DFT results

## As<sub>5</sub>B<sub>6</sub>N [P31m]
MACE-MPA-0+D3(BJ) (machine-learned potential) results
elastic constant C44: 69.45 GPa
Poisson's ratio (Hill average): 0.265
longitudinal speed of sound in a polycrystal: 7.213 km/s
transverse speed of sound in a polycrystal: 4.078 km/s
elastic Debye temperature: 582.1 K

## Ge<sub>7</sub>Si<sub>5</sub> [P3m1]
SevenNet-l3i5 (machine-learned potential) results
elastic constant C44: 29.53 GPa

## AlAs<sub>3</sub>GaIn [P3m1]
PET-OMat-S (machine-learned potential) results
elastic constant C44: 28.51 GPa
Poisson's ratio (Hill average): 0.262
Vickers hardness (empirical estimate): 4.864 GPa
longitudinal speed of sound in a polycrystal: 4.599 km/s
transverse speed of sound in a polycrystal: 2.614 km/s
elastic Debye temperature: 293.5 K

## HfZr3SSe7 [P3m1]
PET-OMat-S+D3(BJ) (machine-learned potential) results
elastic constant C44: 17.50 GPa

## EuGeN2 [P3m1]
PET-OMat-S (machine-learned potential) results
elastic constant C44: 7.23 GPa

## Al<sub>2</sub>LuO<sub>6</sub>Y [R3]
MACE-MPA-0 (machine-learned potential) results
elastic constant C44: 97.86 GPa
Poisson's ratio (Hill average): 0.232
longitudinal speed of sound in a polycrystal: 6.310 km/s
transverse speed of sound in a polycrystal: 3.728 km/s
elastic Debye temperature: 566.0 K

## GeSi9 [I-4]
Tersoff (force field) results
elastic constant C44: 69.10 GPa
Poisson's ratio (Hill average): 0.267
Vickers hardness (empirical estimate): 7.960 GPa
longitudinal speed of sound in a polycrystal: 7.885 km/s
transverse speed of sound in a polycrystal: 4.447 km/s
elastic Debye temperature: 540.2 K

## tetragonal intermetallic Tl5AlBi6 [I4/mmm, tetragonal]
PET-OMAD-S (machine-learned potential) results
elastic constant C44: 12.39 GPa

## NbO<sub>6</sub>ScSr<sub>2</sub> [P4/mmm]
MACE-MPA-0 (machine-learned potential) results
elastic constant C44: 66.42 GPa
Poisson's ratio (Hill average): 0.260
longitudinal speed of sound in a polycrystal: 7.265 km/s
transverse speed of sound in a polycrystal: 4.139 km/s
elastic Debye temperature: 570.7 K

## InRbS<sub>2</sub> [I4/mcm]
MACE-MPA-0 (machine-learned potential) results
elastic constant C44: 8.49 GPa
Poisson's ratio (Hill average): 0.274
longitudinal speed of sound in a polycrystal: 3.142 km/s
transverse speed of sound in a polycrystal: 1.754 km/s
elastic Debye temperature: 189.5 K

## HfSnSi2O8 [I-4m2]
MACE-MPA-0 (machine-learned potential) results
elastic constant C44: 85.31 GPa

## BaNb<sub>2</sub>O<sub>6</sub>Pb [P4/mmm]
SevenNet-0 (machine-learned potential) results
elastic constant C44: 49.53 GPa

## ordered W<sub>0.5</sub>Mo<sub>0.5</sub>SSe [P-6m2]
SevenNet-l3i5+D3(BJ) (machine-learned potential) results
elastic constant C44: 7.72 GPa

## AlCuRu [I4mm]
PET-OMAD-S (machine-learned potential) results
elastic constant C44: 108.1 GPa
Poisson's ratio (Hill average): 0.360

## TaCrN2 [P-6]
MACE-MPA-0 (machine-learned potential) results
elastic constant C44: 94.57 GPa

## body-centered cubic potassium metal
DFT-LDA results
elastic constant C44: 4.06 GPa
Poisson's ratio (Hill average): 0.329
lab value: C44 1.9 GPa (cubic, single crystal, 298 K, adiabatic), Poisson's ratio 0.35 (bcc, 298 K, annealed)

## Al<sub>2</sub>GaO<sub>6</sub>Y [R3]
SevenNet-l3i5 (machine-learned potential) results
elastic constant C44: 72.62 GPa
Poisson's ratio (Hill average): 0.300
longitudinal speed of sound in a polycrystal: 7.512 km/s
transverse speed of sound in a polycrystal: 4.016 km/s
elastic Debye temperature: 612.2 K

## In7P5As2 [R3m]
MACE-MPA-0 (machine-learned potential) results
elastic constant C44: 22.44 GPa

## CaS<sub>6</sub>Sb<sub>2</sub>Ti [R3]
SevenNet-l3i5 (machine-learned potential) results
elastic constant C44: 12.79 GPa
Poisson's ratio (Hill average): 0.321
longitudinal speed of sound in a polycrystal: 3.439 km/s
transverse speed of sound in a polycrystal: 1.765 km/s
elastic Debye temperature: 202.1 K

## sodium arsenide (Na<sub>3</sub>As) [P6<sub>3</sub>/mmc]
DFT (PBEsol) results
elastic constant C44: 10.30 GPa
Poisson's ratio (Hill average): 0.253
longitudinal speed of sound in a polycrystal: 4.183 km/s
transverse speed of sound in a polycrystal: 2.405 km/s
elastic Debye temperature: 272.9 K

## InN<sub>4</sub>Sc<sub>2</sub>Y [R3m]
PET-MAD-S 1.6 (machine-learned potential) results
elastic constant C44: 102.9 GPa

## C<sub>2</sub>HfSiV<sub>2</sub> [P3m1]
MACE-MPA-0 (machine-learned potential) results
elastic constant C44: 75.75 GPa

## magnesium plumbide (Mg<sub>2</sub>Pb) [P-3m1]
EAM (force field) results
remark: doubtful: it relaxed to a cell whose proportions differ from the given one's by over 8%
elastic constant C44: 12.87 GPa
Poisson's ratio (Hill average): 0.340
longitudinal speed of sound in a polycrystal: 3.153 km/s
transverse speed of sound in a polycrystal: 1.553 km/s
elastic Debye temperature: 176.8 K
lab value: Mg2Pb (Fm-3m): Poisson's ratio 0.21, Debye temperature 275 K (from elastic constants, from measured elastic constants)

## Co<sub>3</sub>Ge<sub>2</sub>Hf<sub>3</sub>Si [P-6]
SevenNet-l3i5 (machine-learned potential) results
elastic constant C44: 75.09 GPa
Poisson's ratio (Hill average): 0.344
longitudinal speed of sound in a polycrystal: 4.707 km/s
transverse speed of sound in a polycrystal: 2.292 km/s
elastic Debye temperature: 311.2 K

## Cl<sub>2</sub>KTl [P-3m1]
MACE-MPA-0 (machine-learned potential) results
elastic constant C44: 8.97 GPa
Poisson's ratio (Hill average): 0.298
longitudinal speed of sound in a polycrystal: 2.622 km/s
transverse speed of sound in a polycrystal: 1.407 km/s
elastic Debye temperature: 144.2 K

## Ti5Pt5Ge3Si2 [R3m]
SevenNet-0 (machine-learned potential) results
elastic constant C44: 18.45 GPa

## CdMgO<sub>3</sub>Zn [P3m1]
MACE-MPA-0 (machine-learned potential) results
elastic constant C44: 20.13 GPa

## rock-salt hafnium mononitride
DFT (r2SCAN) results
elastic constant C44: 127.4 GPa
Poisson's ratio (Hill average): 0.258
longitudinal speed of sound in a polycrystal: 6.092 km/s
transverse speed of sound in a polycrystal: 3.479 km/s
elastic Debye temperature: 510.3 K
lab value: C44 150 GPa (rock salt), Poisson's ratio 0.25 (cubic), Debye temperature 421 K (B1, calorimetric, computed per mole of metal atoms, not per mole of all atoms, low-temperature specific heat)

## AlCo<sub>2</sub>Ti [P4/mmm]
SevenNet-l3i5 (machine-learned potential) results
elastic constant C44: 69.64 GPa
Poisson's ratio (Hill average): 0.361
longitudinal speed of sound in a polycrystal: 6.435 km/s
transverse speed of sound in a polycrystal: 2.997 km/s
elastic Debye temperature: 435.9 K

## rock-salt titanium mononitride
DFT-LDA results
elastic constant C44: 170.6 GPa
Poisson's ratio (Hill average): 0.236
longitudinal speed of sound in a polycrystal: 10.33 km/s
transverse speed of sound in a polycrystal: 6.069 km/s
elastic Debye temperature: 958.1 K
lab value: C44 163 GPa (cubic), Poisson's ratio 0.222 (ceramic, hot isostatically pressed at 180 MPa, about 99.3% dense, vibrating discs), longitudinal speed of sound 9.4 km/s (Brillouin scattering), transverse speed of sound 5.72 km/s (Brillouin scattering), Debye temperature 636 K (B1, calorimetric, computed per mole of metal atoms only, low-temperature specific heat)

## CdMn<sub>5</sub>Se [P4/mmm]
PET-OMat-S (machine-learned potential) results
elastic constant C44: 38.46 GPa

## CrMo<sub>5</sub>N<sub>8</sub>Ti<sub>2</sub> [P3m1]
PET-OMat-S (machine-learned potential) results
elastic constant C44: 185.5 GPa